When ZrNi6Ge3Si3 (P-6m2) is calculated with DFT (PBE), the enthalpy of formation is -0.43 eV per atom. When hexagonal HfRe₂ (P6₃/mmc) is calculated with DFT (PBE), the average volume per atom is 17.3 Å^3/atom. We ran DFT (PBEsol) on cubic CsPbI₃ (Pm3̄m) (in the CsPbBr₃ lattice) and found that its average nearest-neighbor distance is 3.177 Å and its ⟨d⟩ from the I site to its 2 NNs is 2.934 Å. We ran HSE06@PBE on rock-salt CsCl (Fm3̄m) (+1% strain along [111], no Poisson relaxation) and found that its theoretical smallest direct gap is 6.317 eV. In the lab, unstrained CsCl (Pm-3m) shows a band gap of 8.3 eV. When tetragonal perovskite BaTiO₃ is calculated with optB86b-vdW (remark: doubtful), the hole effective mass (harmonic mean over directions) is 1.235 m0. When rock-salt HfN (3 GPa) is calculated with DFT (PBEsol), the unit-cell parameter a is 4.482 Å, the calculated density is 14.20 g/cm^3, the average nearest-neighbor distance is 2.241 Å, the d_min(N–first shell) is 2.241 Å, the maximum distance from N to its first-shell neighbors is 2.241 Å and the relative change in volume ΔV/V0 is -1.016 %. In the lab, HfN (Fm-3m) at ambient pressure shows a = 4.527 Å (powder X-ray diffraction) and a density of 14 g/cm³. We ran DFT (PBEsol) on Pd5TlAs (P4/mmm) (-2% uniaxial strain along [100]) and found that its electronic density of states near the Fermi level (within about 0.2 eV) is 0.151 states/eV per atom, its strain energy is 2.144 meV atom⁻¹ and its σ (uniaxial, tension positive) is -2.042 GPa. When tetragonal V₂Se₅ (I4/mmm) is calculated with DFT (PBEsol), the electronic density of states near the Fermi level (within about 0.2 eV) is 0.771 states/eV per atom. When trigonal HfO₂ (P3̄m1) (applied [112̄0]–[0001] shear of +1.8%) is calculated with HSE06@PBE, the theoretical smallest direct gap is 6.721 eV. Experiment gives unstrained HfO2 (phase not stated) a smallest direct gap of 5.9 eV. We ran DFT (PBEsol) on a sheet of Al2BN3 (+2% biaxial strain in its plane) and found that its electron affinity χ is 2.25 eV. We ran SevenNet-0+D3(BJ) (machine-learned potential) on trigonal YLuAl₂O₆ (P3̄m1) and found that its enthalpy of formation is -3.39 eV per atom. When TaWO4 (Cmmm) is calculated with DFT (r2SCAN) (remark: doubtful: it includes the strain energy of another functional's geometry), the enthalpy of formation is -2.36 eV per atom. We ran DFT (r2SCAN) on Ru9Pt (P-6m2) (at 1.5 GPa) and found that its relative change in volume ΔV/V0 is -0.455 %. When tetragonal GeSnO₂ (P4mm) is calculated with DFT-LDA, the enthalpy of formation is -1.40 eV per atom. We ran DFT (r2SCAN) on RbNiCl3 (P63/mmc) (-1.5% biaxial strain in the (0001) plane) (remark: doubtful) and found that its electron effective mass m* is 4.81 m0. We ran DFT (r2SCAN) on monoclinic Pb₂SSe (C2/m) and found that its d_min(S–first shell) is 2.999 Å and its maximum distance from S to its first-shell neighbors is 3.022 Å. When cubic perovskite CsCaF3 (Pm-3m) is calculated with GW (G0W0 from PBE), the theoretical smallest direct gap is 10.21 eV. We ran PBE+D3 on chalcopyrite MgSiP2 (I-42d) (+1.5% biaxial strain in the (001) plane) and found that its theoretical Eg is 1.28 eV. In the lab, unstrained MgSiP2 (I-42d) shows a band gap of 2.2 eV. We ran DFT (PBE) on TaHfSi2 (R-3m) and found that its Fermi-level density of states is 0.598 states/eV per atom and its mean magnitude of the group velocity on the Fermi surface is 5.292 10⁵ m/s. We ran DFT (PBE) on rhombohedral YAlO₃ (R3) (remark: doubtful: it includes the strain energy of another functional's geometry) and found that its enthalpy of formation is -3.13 eV per atom. When YAlO3 (perovskite, Pnma) is measured, the formation enthalpy is -1813.4 kJ/mol (298 K). When CO2 (P6222) is calculated with SevenNet-l3i5+D3(BJ) (machine-learned potential), the average volume per atom is 8.3 Å^3/atom. When CO2 (Pa-3) is measured, the volume is 14.82 Å³/atom (150 K, diffraction). We ran DFT (PBE) on PbZrO3 (I4/m) and found that its unit-cell parameter a is 13.43 Å, its lattice constant c is 3.993 Å, its calculated density is 6.386 g/cm^3, its average nearest-neighbor distance is 2.039 Å and its minimum pair distance r_min around Pb sites is 2.245 Å. In the lab, PbZrO3 (Pbam) shows a density of 8.3 g/cm³. When trigonal In₂SSe₂ (P3̄m1) (+2% (0001) biaxial strain, out-of-plane dimension fixed) is calculated with hybrid DFT (HSE06), the theoretical Eg is 0.79 eV. We ran revTPSS on orthorhombic Fe₂CoNi₃B₆ (Amm2) ((010)-plane biaxial strain: -1.5%) and found that its net magnetization is 0.23 μ_B/atom.